vdW-DF-cx gives cubic sodium antimonide (+0.5% uniaxial strain parallel to [001]) a volume of 26.9 Å3/atom. Measurements on unstrained Na3Sb (P63/mmc) find a volume of 29.48 Å³/atom (diffraction).
PET-OMAD-S (machine-learned potential) gives NaCl-type lanthanum antimonide a volume of 34.1 Å3/atom. As measured, it has a volume of 34.35 Å³/atom (diffraction).
HSE12s gives Cu2SnTe3 (copper tin telluride) [Imm2, orthorhombic] (+1.6% (001) biaxial strain) a volume of 29.6 Å3/atom.
MACE-MPA-0 (machine-learned potential) gives the Zr-Mo compound Zr5Mo [C2/m, monoclinic] a volume of 21.9 Å3/atom.
HSE12s gives Ti2ZnGe3 (titanium zinc germanide) [Amm2, orthorhombic] (+2% (100) biaxial strain) a volume of 16.0 Å3/atom.
rVV10 predicts that InGaTe2S [Cm] has a volume of 30.0 Å3/atom.
r2SCAN meta-GGA gives D022 niobium trialuminide (-0.5% uniaxial strain parallel to [100]) a volume of 15.7 Å3/atom.
HSE06 hybrid DFT gives Ba2ZnCdSn2 [C2/m] a volume of 33.3 Å3/atom.
MACE-MPA-0 (machine-learned potential) gives CaPbO2S [P4mm] a volume of 19.6 Å3/atom.
ωB97X gives Lu2TeH4 [R-3m] a volume of 13.0 Å3/atom.
DFT (PBEsol) gives the Au-Ag-Zn compound Au2AgZn [R-3m, rhombohedral] a volume of 16.2 Å3/atom.
BEEF-vdW gives the Hf-Ru-In-Ga compound Hf3Ru6In2Ga [Immm, orthorhombic] a volume of 16.5 Å3/atom.
MS-B86bl gives alpha-scandium a volume of 25.6 Å3/atom. Measurements on it find a volume of 24.81 Å³/atom (diffraction).
PET-OMat-S (machine-learned potential) predicts that the Zn-Ag compound Zn4Ag3 [I4/mmm, tetragonal] has a volume of 16.1 Å3/atom.
MACE-MPA-0 (machine-learned potential) predicts that Ag2CO3 (silver(I) carbonate) [P21/m, monoclinic] (at 7.5 GPa) has a volume of 12.0 Å3/atom. When Ag2CO3 (P21/m) at ambient pressure is measured, the volume is 12.57 Å³/atom (diffraction).
AM05 predicts that FrRbAg2Te2 (francium rubidium silver telluride) [P-3m1, trigonal] (at 1.5 GPa) has a volume of 34.1 Å3/atom.
AM05 gives MoTiSiGe3 [C2, monoclinic] (-2.25% (010) biaxial strain) a volume of 14.3 Å3/atom.
EAM (force field) predicts that Pt3Ni2Ag [P4/mmm] has a volume of 13.6 Å3/atom.
DFT (PBEsol) predicts that tetragonal strontium hafnate (+4.5% (100) biaxial strain) has a volume of 14.3 Å3/atom.
optB88-vdW gives Li3LuAs2 (lithium lutetium arsenide) [P-3m1, trigonal] a volume of 17.1 Å3/atom.
HSE06 hybrid DFT predicts that In2AlBAs4 [Amm2, orthorhombic] has a volume of 22.9 Å3/atom.
AM05 predicts that CaPdAlSi2 (calcium palladium aluminum silicide) [I-4m2, tetragonal] has a volume of 17.3 Å3/atom.
BEEF-vdW gives AgSnGaF6 [P3] (+3% biaxial strain in the (0001) plane) a volume of 16.6 Å3/atom.
PET-OMat-S (machine-learned potential) predicts that KNaMg2P2 (potassium sodium magnesium phosphide) [P4mm, tetragonal] has a volume of 23.7 Å3/atom.
r2SCAN meta-GGA predicts that W3Sn [Pm-3n] has a volume of 16.7 Å3/atom.
MS1 predicts that Hg2Zn2Se3Te [P-4m2, tetragonal] has a volume of 27.1 Å3/atom.
HSE06 hybrid DFT gives the La-Ag-Ga-Al compound LaAgGa2Al [I-4m2, tetragonal] a volume of 20.6 Å3/atom.
r2SCAN meta-GGA gives Ti2ZnN [P63/mmc] (+1.2% uniaxial strain along [1-100]) a volume of 13.1 Å3/atom.
PBEsol+D3(BJ) predicts that Na4Br3F [Pm-3m] has a volume of 22.2 Å3/atom.
DFT (PBEsol) gives Sn2GeSi9 [P3m1] a volume of 22.3 Å3/atom.
rVV10 gives Pb2HgSnSe4 (lead mercury tin selenide) [P2/m, monoclinic] a volume of 28.7 Å3/atom.
r2SCAN meta-GGA predicts that the Hf-Ni compound HfNi5 [Cmmm, orthorhombic] has a volume of 11.9 Å3/atom.